Calculations on beta-SiC with DFT (PBEsol) yield a mean lattice thermal conductivity at 300 K of 462.6 W/(m K) and a mean lattice thermal conductivity at 300 K with a single isotope of each element of 539.8 W/(m K). As measured, it has a thermal conductivity of 4.9 W/(cm K) (β).

With DFT (PBEsol), we obtain for fluorite-type Sn2Pt (Fm-3m) (+1.5% uniaxial strain along [111]) a lattice constant a of 6.465 Å, a density of 10.64 g/cm³, a mean distance to the nearest neighbour of 2.791 Å, a shortest distance from Pt to its first shell of neighbours of 2.791 Å, a longest distance from Pt to its first shell of neighbours of 2.825 Å and a mean transverse strain of -0.594 %. Experimentally, unstrained Sn2Pt (cF12, Fm-3m) has a = 6.42 Å.

Calculations on zinc-blende InP (F-43m) (-2.4% uniaxial strain along [110]) with DFT (PBEsol) yield a density of 4.831 g/cm³, a mean distance to the nearest neighbour of 2.529 Å, a shortest distance from P to its first shell of neighbours of 2.529 Å, a longest distance from P to its first shell of neighbours of 2.540 Å and a mean transverse strain of 0.671 %. Experimentally, unstrained InP (zincblende, F-43m) has a density of 4810 kg/m³, or 4.81 g/cm³ (298 K).

With DFT (PBEsol), we obtain for HfNbC2 (hafnium niobium carbide) (P4/nmm) (2 + 2 superlattice) a resistivity at 300 K of 34.7 μΩ cm.

Calculations on BAlN2 (R-3m) with DFT (PBEsol) (remark: doubtful: the cell is unstable against strain in DFT) yield an elastic constant C11 of 546.8 GPa, an elastic constant C12 of 330.8 GPa, an elastic constant C13 of 54.16 GPa, an elastic constant C33 of 848.7 GPa and an elastic constant C44 of 111.8 GPa.

Calculations on B2PSb (R3m) (+3% uniaxial strain along [0001], other dimensions held) with MACE-MPA-0 (machine-learned potential) yield an energy relative to the unstrained cell of 9.684 meV/atom and a uniaxial stress, positive in tension of 6.630 GPa.

With r2SCAN meta-GGA, we obtain for CsCl-type GaIr (Pm-3m) a volume of 13.9 Å³ per atom. When it is measured, the volume is 13.55 Å³/atom (diffraction).

Calculations on zinc-blende BeTe (-1% uniaxial strain along [111]) with HSE06 hybrid DFT yield a calculated band gap of 2.52 eV. As measured, unstrained BeTe (F-43m) has a band gap of 2.8 eV.

Calculations on the Zn-Cu compound ZnCu (P63/mmc) with DFT (PBEsol) yield a bulk modulus of 134 GPa. When ZnCu (Pm-3m) is measured, the bulk modulus is 116 GPa.

Calculations on w-InN (+1.5% biaxial strain in the (0001) plane) with DFT (PBEsol) yield an elastic Debye temperature of 375.8 K. As measured, unstrained InN (wurtzite, P63mc) has a Debye temperature of 660 K (calorimetric, calorimetry).

Calculations on rock-salt RbI with DFT (PBE) yield a calculated smallest direct gap of 3.936 eV. In experiments on RbI (Fm-3m), the band gap is 6.3 eV (rock salt, mostly low-temperature values).

Calculations on KF (potassium fluoride) (Fm-3m) (at 15 GPa) with rSCAN (remark: without LO-TO splitting) yield a top optical phonon of 323 cm⁻¹. Experimentally, KF (Fm-3m) at ambient pressure has a highest zone-centre phonon of 185.8 cm⁻¹.

With DFT (PBE), we obtain for the Cu-Al compound CuAl2 (P-3m1) a volume of 14.7 Å³ per atom. Experiment gives CuAl2 (I4/mcm) a volume of 14.96 Å³/atom (diffraction).

With r2SCAN meta-GGA, we obtain for the Ir-Ag-Cu compound IrAgCu2 (I-4m2) an elastic constant C44 of 62.27 GPa, a Drude plasma energy (mean over directions) of 3.062 eV, a Drude plasma energy (in the basal plane) of 3.328 eV, a Drude plasma energy (along c) of 2.443 eV, a resistivity times mean free path, ρλ (mean over directions) of 16.71 10⁻¹⁶ Ω m² and a resistivity times mean free path, ρλ (in the basal plane) of 13.97 10⁻¹⁶ Ω m².

Calculations on zinc-blende BP (+2.25% shear strain between [110] and [001]) with GFN1-xTB (tight binding) yield a hole mass (harmonic mean over directions) of 0.237 m_e, an energy relative to the unstrained cell of 2.997 meV/atom and a shear stress of 3.574 GPa.

With DFT (PBEsol), we obtain for the Ta-Co compound Ta2Co (I4/mcm) a density of states within about 0.2 eV of the Fermi level of 0.824 states/eV per atom, a shear modulus (Hill average) of 84.26 GPa, a Young's modulus (Hill average) of 226.4 GPa, an elastic constant C11 of 369.9 GPa, an elastic constant C12 of 194.9 GPa and an elastic constant C13 of 160.2 GPa.

With DFT (PBEsol), we obtain for ordered ZnSe0.5Te0.5 (P-4m2) (+1% uniaxial strain along [001]) a mean transverse strain of -0.368 %.

Calculations on YRu2Si2 (yttrium ruthenium silicide) (I4/mmm) (on the lattice of LaRu2Si2) with DFT (PBEsol) yield a resistivity times mean free path, ρλ (along c) of 10.27 10⁻¹⁶ Ω m².

With DFT (PBEsol), we obtain for the Ta-W-Nb compound TaWNb2 (F-43m) an energy of formation of -0.04 eV per atom.

Calculations on ordered Hf0.75Zr0.25N (Pm-3m) with PET-OMat-S (machine-learned potential) yield a shear modulus (Hill average) of 133.8 GPa, a Young's modulus (Hill average) of 340.9 GPa, an elastic constant C11 of 513.3 GPa, an elastic constant C12 of 120.9 GPa, an elastic constant C44 of 103.1 GPa and a Poisson's ratio (Hill average) of 0.274.

Calculations on ordered Sn0.5Si0.5O2 (I41/a) with DFT (PBEsol) yield a calculated band gap of 2.04 eV.

With DFT (PBEsol), we obtain for Al (I41/amd) a density of 2.387 g/cm³, a mean distance to the nearest neighbour of 2.711 Å, a lattice constant a of 5.248 Å, a lattice constant c of 2.726 Å and a mean distance from the Al site to its 6 nearest neighbours of 2.716 Å. As measured, Al (fcc, Fm-3m) has a density of 2.7 g/cm³.

With DFT (PBEsol), we obtain for La2O2Te (I4/mmm) (+4.5% biaxial strain in the (001) plane, other dimensions held) a mean distance to the nearest neighbour of 2.664 Å, a shortest distance from La to its first shell of neighbours of 2.409 Å and a longest distance from La to its first shell of neighbours of 2.409 Å.

Calculations on cubic ReO3 with AM05 yield a mean Fermi velocity of 8.870 10⁵ m/s.